Formula & Space group & Case & Theory & Remark & Result & measured \\
\hline
tetragonal Sc3S4 & I4/mmm & +1.6% biaxial strain in (100), no Poisson relaxation & HSE06 & - & theoretical VBM–CBM gap 0.00 eV & - \\
orthorhombic TiNb2Mo3 & Cmm2 & +3.6% equibiaxial strain in (100) & PBEsol & - & mean atomic volume 16.8 Å3/atom & - \\
monoclinic InAl3As2Sb2 & Pm & - & PBEsol & - & mean atomic volume 27.1 Å3/atom & - \\
hexagonal BaO (barium monoxide) & P63/mmc & hexagonal wurtzite as starting point & PBEsol & - & density ρ 5.280 g cm⁻³; mean nearest-neighbor separation 2.592 Å; unit-cell parameter a 4.490 Å; c-axis lattice parameter 5.523 Å; minimum pair distance r_min around Ba sites 2.592 Å & BaO (rock salt, Fm-3m): density = 6.001 g/cm³ (296 K, X-ray density) \\
rhombohedral TlCu2InCl6 & R-3 & pressure: 2 GPa & PBEsol & - & theoretical lowest direct band-gap energy E_dir 1.547 eV & - \\
tetragonal ZnPd2In & P4/mmm & - & PBEsol & - & lowest q = 0 optical phonon frequency ν_opt (minus sign if imaginary) 111.3 cm⁻¹ & - \\
monoclinic GeSi3 & P2/m & -1% equibiaxial strain in (010) & HISS & - & mean atomic volume 20.1 Å3/atom & - \\
AlB2-type zirconium diboride & P6/mmm & -2.4% axial strain in the [1-100] direction & r2SCAN & - & mean atomic volume 10.1 Å3/atom & unstrained ZrB2 (P6/mmm): volume = 10.18 Å³/atom (diffraction) \\
tetragonal Fe2RuZn3 & P4/mmm & - & PBEsol & - & mean atomic volume 12.5 Å3/atom & - \\
orthorhombic CaMgAgAuZn & C2221 & - & r2SCAN & - & near-Fermi-level density of states (DOS, window half-width ≈ 0.2 eV) 0.459 states/eV per atom & - \\
tetragonal InAl3P4 & P-4m2 & pressure: 1 GPa & GW (G0W0@HSE06) & - & theoretical lowest direct band-gap energy E_dir 2.579 eV & - \\
monoclinic gallium(III) oxide & - & +1.5% equibiaxial strain in (010) & PBEsol & without LO-TO splitting & maximum zone-center phonon frequency (no LO-TO splitting) 710 cm⁻¹ & unstrained Ga2O3 (monoclinic beta, C2/m): highest zone-centre phonon = 766.9 cm⁻¹ (single crystal, 293 K, polarized micro-Raman) \\
ScNbMn2 & P4/mmm & - & rev-vdW-DF2 & - & mean atomic volume 14.9 Å3/atom & - \\
tetragonal Nb2MoCo & P4/mmm & +2.4% axial strain in the [001] direction & PBEsol & - & near-Fermi-level density of states (DOS, window half-width ≈ 0.2 eV) 0.918 states/eV per atom; average band velocity magnitude at EF 2.862 10⁵ m/s; spin polarization near EF 14.24 %; largest on-site spin moment 0.871 μ_B; strain-induced change in total energy 6.815 meV per atom; stress along the uniaxial loading direction (positive for tension) 5.760 GPa & - \\
orthorhombic TiMo2Ga9 & Fmmm & - & r²SCAN+rVV10 & - & near-Fermi-level density of states (DOS, window half-width ≈ 0.4 eV) 0.366 states/eV per atom & - \\
monoclinic zinc tungstate & - & - & PET-OMAD-S (machine-learned potential) & - & mean atomic volume 10.9 Å3/atom & volume = 11.07 Å³/atom (293 K, diffraction) \\
cubic LiHfPdGa & F-43m & lattice fixed to that of LiTiPdGa & r2SCAN & - & theoretical VBM–CBM gap 1.19 eV & - \\
trigonal Cs6OS2 & P-3m1 & - & PBEsol & - & mean atomic volume 34.8 Å3/atom & - \\
monoclinic Zn3BiI3 & Pm & - & PBEsol & - & mean atomic volume 34.6 Å3/atom & - \\
Sc4AlGa3 & Cm & at 20 GPa & r2SCAN & - & unit-cell parameter a 6.484 Å; b 7.952 Å; c-axis lattice parameter 5.340 Å; density ρ 5.249 g cm⁻³; mean nearest-neighbor separation 2.599 Å; shortest center-to-vertex distance in the Al coordination polyhedron 2.502 Å & - \\
tetragonal HfAlC2 & P4/mmm & +2.4% axial strain in the [001] direction & PET-MAD-S 1.6 (machine-learned potential) & - & lowest q = 0 optical phonon frequency ν_opt (minus sign if imaginary) 227.7 cm⁻¹ & - \\
tetragonal In2CO & P-4m2 & - & PET-OMat-S (machine-learned potential) & without LO-TO splitting & maximum zone-center phonon frequency (no LO-TO splitting) 587 cm⁻¹ & - \\
tetragonal Ti6MoWCo4 & I4/mmm & - & revTPSS & doubtful: it includes the strain energy of another functional's geometry & formation energy -0.26 eV/atom & - \\
tetragonal Fe6ZnGe & P4/mmm & -0.8% equibiaxial strain in (001) & PBEsol & - & near-Fermi-level density of states (DOS, window half-width ≈ 0.2 eV) 0.581 states/eV per atom; spin polarization near EF -2.25 %; largest on-site spin moment 2.433 μ_B; strain-induced change in total energy 0.652 meV per atom; direction-averaged in-plane stress σip (positive for tension) -1.096 GPa & - \\